r²SCAN gives MnPd3O8 (space group R-3m) a B0 of 96 GPa. r²SCAN gives NiIr₅Si₂ (space group Fmm2) a site magnetic moment (max.) of 0.59 μ_B, a volume magnetization μ0M of 0.13 T, an absolute spin polarisation at the Fermi level of 25 % and a lowest energy among non-FM spin configurations, referenced to FM of 11.6 meV per magnetic atom. a learned potential, harmonic, on a structure that the potential relaxed and DFT didn't gives Sr₂MnTeO₆ (space group Pn-3) a wavenumber of the lowest-lying q = 0 optical phonon computed with an ML potential (negative for an unstable mode) of -76 1/cm, a maximum phonon frequency at Γ from a machine-learned interatomic potential (no NAC) of 769 1/cm, a lowest phonon frequency at cell-doubling wavevectors from a machine-learning potential (negative if imaginary) of -44 1/cm, an imaginary soft-mode frequency from an ML potential (most negative value, 0 if none) of -76 1/cm and a MLIP maximum phonon frequency of 777 1/cm. HSE gives laffittite (AgHgAsS₃) a calculated smallest valence-to-conduction band separation at the same k-point of 2.17 eV. Measurements on it find a band gap of 1.9 eV (powder). r²SCAN predicts that Cs₂IrO₃ (space group Immm) has a ρ of 6.44 g/cm^3, a formation energy with respect to competing phases of 38 meV/atom, an E_coh per atom of 4.09 eV atom⁻¹ and a N(EF) of 0.20 per eV per atom. GGA-PBE predicts that cubic perovskite RbVF₃ has a site magnetic moment (max.) of 2.23 μ_B, a volume magnetization μ0M of 0.00 T and a lowest energy among non-FM spin configurations, referenced to FM of -55 meV per magnetic atom. GGA-PBE gives LiSnS₂ (space group R-3m) a net magnetic moment μ of 0.00 Bohr magnetons per atom. r2SCAN+U predicts that FeF₄ (space group P-42₁m) has a ρ of 3.54 g/cm^3. r²SCAN gives NbVNi₂B₂ (space group P2₁/m) an average volume per atom of 10.2 Å³ per atom. rev-vdW-DF2 predicts that Bi₂Po₃ (space group R-3m) has an average volume per atom of 37.1 Å³ per atom. GGA-PBE gives Sr₂CrRuO₆ (space group Fm-3m) a ρ of 5.93 g/cm^3, a formation energy with respect to competing phases of 76 meV/atom, an E_coh per atom of 5.39 eV atom⁻¹ and a N(EF) of 0.13 per eV per atom. r2SCAN+U predicts that Tl₂MnPdF₆ (space group P4/mmm) has a site magnetic moment (max.) of 4.13 μ_B and a lowest energy among non-FM spin configurations, referenced to FM of -200 meV per magnetic atom. r²SCAN predicts that KKrTeF₇ (space group Cmcm) has an E_form of -2.12 eV atom⁻¹. GGA-PBE gives the (1 1 0) surface of InAs a surface formation energy of 0.45 J/m2. In the lab, the (110) surface of InAs (F-43m) shows a surface energy of 0.43 J/m² (single crystal, (110) face, indentation). rev-vdW-DF2 predicts that α-CsPbI3 (space group Pm-3m) (remark: the crystal is unstable) has a reaction energy for release of solid iodine of 0.82 eV per I atom. r2SCAN+U gives Sr₂FeTiO₆ (space group R-3m) an average volume per atom of 11.8 Å³ per atom. r²SCAN predicts that NaV₂Se₄ (space group Pnnm) has an average volume per atom of 22.0 Å³ per atom. r²SCAN gives NdBi2O4Br (space group P4/mmm) a ρ of 8.06 g/cm^3 and a formation energy with respect to competing phases of -75 meV/atom. HSE gives NbSiBr₇Cl (space group C2/m) a calculated energy gap of 1.97 eV. r²SCAN gives Sc₂Ni₂CuSi₅ (space group Ibam) a B0 of 144 GPa. r²SCAN predicts that KTa(PO₄)₂ (space group R-3) has an E_form of -2.66 eV atom⁻¹. r²SCAN predicts that Mg₂In₃Br₁₁ (space group R-3m) has an E_form of -1.09 eV atom⁻¹. GGA-PBE predicts that BaCa2Br6 (space group P-31m) has an E_form of -2.11 eV atom⁻¹. r²SCAN predicts that ScNiSi (space group P4/nmm) has an average volume per atom of 15.3 Å³ per atom. Experiment gives ScNiSi (Pnma) a volume of 14.81 Å³/atom (diffraction). HSE predicts that PbHoF5 (space group C2/c) (remark: 4f levels left out) has a calculated energy gap of 6.56 eV. r²SCAN predicts that LuPS (space group P21/m) has a ρ of 7.03 g/cm^3, a formation energy with respect to competing phases of -7 meV/atom, an E_coh per atom of 5.25 eV atom⁻¹ and a N(EF) of 0.01 per eV per atom. r²SCAN gives BiMg₂AlO₆ (space group R3) a B0 of 172 GPa. r²SCAN gives LiGdSiTe₄ (space group Pnma) an E_form of -0.84 eV atom⁻¹. LDA against the same mixture predicts that BaBiAlS₄ (space group P2₁/c) (compare: mixture) has a LDA energy relative to the mixture of competing phases of 45 meV/atom. DD-r2SCANH with spin-orbit coupling predicts that tetragonal ZrO₂ has an offset of the lowest direct gap above the band gap computed with DD-r²SCANH of 0.08 eV. r²SCAN gives alpha-Ta₅Si₃ a ρ of 13.01 g/cm^3, a formation energy with respect to competing phases of 53 meV/atom, an E_coh per atom of 7.34 eV atom⁻¹ and a N(EF) of 0.42 per eV per atom. As measured, it has a density of 13.03 g/cm³ (α, B3Cr5 type). HSE gives LaOS (space group Cmce) a calculated smallest valence-to-conduction band separation at the same k-point of 3.07 eV.